DFT results

1. orthorhombic AlZnSr (Pnma): r2SCAN total solar absorptance of a smooth, flat surface 42 %, plasmonic quality factor −ε_1/ε_2 at 300 nm 0.97, reflectance at 300 nm 60 %, visible light transmittance of a film 10 nm thick 21 %
2. rock-salt holmium arsenide: r2SCAN calculated density 8.28 g/cm³, decomposition energy ΔE_d (compound minus competing phases) -298 meV per atom, density of states at the Fermi energy 0.08 per eV per atom
3. tetragonal Pd3Si (I4/mcm): r2SCAN total magnetic moment per atom 0.0 μ_B/atom
4. tetragonal BaLiNa2H4F (I4/mcm): HSE06 computed E_g (direct) 4.15 eV
5. cubic HfSb (P2_13): r2SCAN, for the best-conducting or the mean polarisation (remark: above a zero of ε1 at 0.89 eV that is too damped to count) lowest plasmon energy ħω_p (highest-conductivity or averaged polarization) 18.01 eV
6. orthorhombic ScHIBr (Cmc2_1): HSE06+D3 cell volume per atom 20 Å3/atom
7. trigonal AgMg2SbTe (P3m1), temperature: 600: PET-MAD, anharmonic (SCPH), on a structure that the potential relaxed and DFT didn't MLIP-based SCPH lowest static phonon frequency of the superlattice at 600 K -7 cm^-1, SCPH static frequency of the lowest cell-doubling phonon at 600 K with an MLIP -7 cm^-1, static SCPH frequency of the lowest zone-center optical mode at 600 K using an MLIP 34 cm^-1, static SCPH frequency of the lowest zone-center optical mode (when polar) at 600 K using an MLIP 34 cm^-1, σ^A(600 K) from SCPH using an ML potential 0.49, V(600 K) from SCPH with an ML potential 27.40 Å3/atom
8. hexagonal Hg6Er2Ca (P6/mmm): a learned potential, Reuss's bound at 300 K, on a structure that the potential relaxed and DFT didn't bulk modulus in the Reuss approximation at room temperature computed with a machine-learned force field 61.6 GPa
9. tetragonal PdRbH4 (P4/mmm): r2SCAN+rVV10 total magnetic moment per atom 0.0 μ_B/atom
10. orthorhombic GaAgCs4Te4 (I222): HSE06 computed E_g (direct) 2.55 eV
11. tetragonal Al5Pt2Mg2B (P4/mbm): r2SCAN calculated density 6.09 g/cm³, decomposition energy ΔE_d (compound minus competing phases) 318 meV per atom, atomization energy per atom 4.22 eV per atom, density of states at the Fermi energy 0.28 per eV per atom
12. orthorhombic Sn8In (Imma): an independent-particle absorption spectrum (r2SCAN+rVV10, shifted to HSE06's gap) optical birefringence at 589 nm 0.233, refractive index at a wavelength of 589 nm 4.05, computed energy of the absorption threshold above the fundamental gap 0.23 eV
13. BaMgGe (P4/nmm): r2SCAN cell volume per atom 29 Å3/atom [lab value: volume 28.42 Å³/atom (diffraction)]
14. orthorhombic IrMg2B2 (Immm): r2SCAN formation energy -0.3 eV per atom
15. Sc2CI2 (P-3m1): r2SCAN+rVV10 formation energy -1.1 eV per atom
16. rhombohedral Zn4SI6 (R3): r2SCAN+rVV10 calculated density 5.01 g/cm³, decomposition energy ΔE_d (compound minus competing phases) 21 meV per atom, atomization energy per atom 2.39 eV per atom